Calculated properties

Li₂FeGeSe₄ (Pmn2₁, #31) by PET-OMat-S (machine-learned potential) => mean atomic volume 23.8 Å³/atom
C5H4Br2OS2 (C2/c) by r2SCAN+D3(BJ) => mean atomic volume 14.8 Å³/atom [experiment: volume 15.00 Å³/atom (100 K, diffraction)]
intermetallic Zn₄NiAgGa₂ (P4/mmm, #123) by SevenNet-l3i5 (machine-learned potential) => mean atomic volume 15.3 Å³/atom
Zr3TiC2Sn2 (P3m1) by HSE06 => mean atomic volume 17.1 Å³/atom
manganese boride (MnB₄) (Pnnm, #58), [001] axis strained uniaxially by +0.75% by PBEsol => mean atomic volume 7.1 Å³/atom [experiment: unstrained MnB4 (C2/m): volume 7.33 Å³/atom (diffraction)]
Sr₂Ag₂SeTeF₂ (Cmm2, #35) by PBEsol => mean atomic volume 20.6 Å³/atom
LaInMgTeSe₂ (Pm, #6) by r2SCAN => mean atomic volume 34.2 Å³/atom
Cs3LuF6 (Fm-3m) by PET-MAD-S 1.6 (machine-learned potential) => mean atomic volume 23.5 Å³/atom
NbW5Mo (Fmm2) by PET-MAD-S 1.6 (machine-learned potential) => mean atomic volume 16.2 Å³/atom
Ti3Sn (Cmcm), at 12 GPa by PET-OMAD-S (machine-learned potential) (remark: doubtful: it relaxed to a cell whose proportions differ from the given one's by over 8%) => mean atomic volume 15.9 Å³/atom
cubic perovskite LaGaO₃ by r2SCAN => mean atomic volume 11.7 Å³/atom [experiment: LaGaO3 (Pnma): volume 11.78 Å³/atom (diffraction)]
ordered WFe₃Si₀.₅Ge₁.₅ (I4mm, #107), under biaxial strain of +1.2% in the (001) plane by PBEsol => mean atomic volume 11.8 Å³/atom
AsTe (Fm-3m), -1% uniaxial strain along [001] by r2SCAN => mean atomic volume 25.6 Å³/atom
titanium ruthenium nickel silicide (Ti₂RuNi₂Si₅) (P4/mmm, #123) by r2SCAN => mean atomic volume 12.7 Å³/atom
Au5Zn3 (P4/mmm) by optPBE-vdW => mean atomic volume 17.0 Å³/atom
ordered AlAs₀.₁₂₅P₀.₃₇₅Sb₀.₅ (C2, #5) by PET-OMAD-S (machine-learned potential) => mean atomic volume 24.7 Å³/atom
lanthanum nickel germanide (La₃Ni₂Ge₂) (Immm, #71) by r2SCAN => mean atomic volume 23.7 Å³/atom
Zr₂N₂Te (P3̄m1, #164), [112̄0] axis strained uniaxially by +0.75% by MACE-MPA-0 (machine-learned potential) => mean atomic volume 16.9 Å³/atom
barium silver copper germanide (Ba₂Ag₄CuGe₃) (P4̄m2, #115) by r2SCAN => mean atomic volume 22.7 Å³/atom
C54 TiGe₂ (Fddd, #70), under biaxial strain of +1% in the (010) plane by r2SCAN+SOC => mean atomic volume 16.1 Å³/atom [experiment: unstrained TiGe2 (Fddd): volume 15.97 Å³/atom (diffraction)]
ordered Si₀.₅Sn₀.₅ (I4̄, #82), under biaxial strain of +0.8% in the (001) plane by BEEF-vdW => mean atomic volume 28.1 Å³/atom
Zr3O (P6322), at 5 GPa by r2SCAN => mean atomic volume 17.4 Å³/atom [experiment: Zr3O (R-3c) at ambient pressure: volume 17.83 Å³/atom (diffraction)]
Bi2GeO5 (Cmc21) by PET-OMAD-S (machine-learned potential) => mean atomic volume 14.4 Å³/atom [experiment: volume 14.46 Å³/atom (diffraction)]
hafnium gallium boride (HfGaB₄) (Immm, #71) by r2SCAN => mean atomic volume 9.8 Å³/atom